[DFT-PBEsol] Cs2Al2Se3S (Pm): volume per atom = 36.1 Å³/atom
[DFT-PBEsol] PbMgSSe (R3m): volume per atom = 22.9 Å³/atom
[MACE-MPA-0+D3(BJ) (machine-learned potential)] SrMgTi2N4 (P4mm): volume per atom = 13.4 Å³/atom
[rVV10] C30H18 (P21/c), at 6 GPa (remark: doubtful: the cell isn't fully relaxed): volume per atom = 7.6 Å³/atom [expt.: C30H18 (P21/c) at ambient pressure: volume 9.30 Å³/atom (100 K, diffraction)]
[DFT-PBEsol] K6Na6BiP3 (Cm): volume per atom = 30.2 Å³/atom
[DFT (r2SCAN)] Lu2Ni8ZnAu (P-4m2): volume per atom = 13.2 Å³/atom
[hybrid DFT (HSE06)] rock-salt ScN (Fm-3m), +0.75% (110) biaxial strain: volume per atom = 11.4 Å³/atom [expt.: unstrained ScN (Fm-3m): volume 11.39 Å³/atom (diffraction)]
[hybrid DFT (HSE06)] K2CP2 (I4/mmm) (remark: doubtful: it relaxed to a cell whose proportions differ from the given one's by over 8%): volume per atom = 40.2 Å³/atom
[DFT-PBEsol] In7As5Sb2 (R3m): volume per atom = 30.0 Å³/atom
[r2SCAN+rVV10] Ge2SnC2 (Imm2): volume per atom = 16.4 Å³/atom
[DFT-PBEsol] ZrPdCuTl (F-43m): volume per atom = 17.1 Å³/atom
[PET-OMat-S (machine-learned potential)] Nb4Co3Ni3Ti2 (Pm): volume per atom = 13.9 Å³/atom
[HSE06+D3] HfSn2Se6 (R-3), -2% (0001) biaxial strain: volume per atom = 26.0 Å³/atom
[hybrid DFT (HSE06)] CsCdCoH6 (P312): volume per atom = 13.9 Å³/atom
[EAM (force field)] Ta2Ni3 (P4/nmm), -0.5% (001) biaxial strain (remark: doubtful: it relaxed to a cell whose proportions differ from the given one's by over 8%): volume per atom = 13.3 Å³/atom
[DFT (LDA)] AuCu3-type PuAl3: volume per atom = 18.1 Å³/atom